With r2SCAN+rVV10, we obtain for Zn6Sb5 [R-3c] a volume of 23 Å³ per atom. Experimentally, it has a volume of 24.37 Å³/atom (diffraction).
With r2SCAN+U, we obtain for Fe2VO4F2 [P42/mnm] a volume of 11 Å³ per atom.
With DFT (r2SCAN), we obtain for CaLu3Mg2Ga3 [Amm2] a volume of 23 Å³ per atom.
With r2SCAN+rVV10, we obtain for Ga3IrSe3 [Pmn21] a volume of 20 Å³ per atom.
With DFT (r2SCAN), we obtain for Sr2GaOsO6 [P4/mmm] a volume of 12 Å³ per atom.
Calculations on KSc2InS4 [P2/m] with HSEsol yield a volume of 22 Å³ per atom.
Calculations on AgCr2OF5 [P4/mbm] with r2SCAN+U yield a volume of 12 Å³ per atom.
Calculations on Li2MgSiO4 [I-42m] with DFT (r2SCAN) yield a volume of 10 Å³ per atom. As measured, Li2MgSiO4 (P21/c) has a volume of 10.51 Å³/atom (diffraction).
With DFT (r2SCAN), we obtain for SrTiGeO5 [Cc] a volume of 13 Å³ per atom. Experimentally, SrTiGeO5 (P21/c) has a volume of 12.75 Å³/atom (diffraction).
With DFT (r2SCAN), we obtain for Al2Ti2O7 [C2/m] a volume of 11 Å³ per atom.
With DFT (r2SCAN), we obtain for NbFe4P2 [P42/mnm] a volume of 12 Å³ per atom.
Calculations on SrYPb [I4/mmm] (treated as non-magnetic) with DFT (r2SCAN) yield a volume of 35 Å³ per atom.
Calculations on LiBaP [P-6m2] with HSEsol yield a volume of 24 Å³ per atom.
Calculations on Sr3InO [Pm-3m] (treated as non-magnetic) with DFT (r2SCAN) yield a volume of 28 Å³ per atom.
Calculations on Pd8In2Se [P4/mmm] with DFT (r2SCAN) yield a volume of 16 Å³ per atom.
Calculations on Cs2RbCoF6 [Fm-3m] with r2SCAN+U yield a volume of 19 Å³ per atom.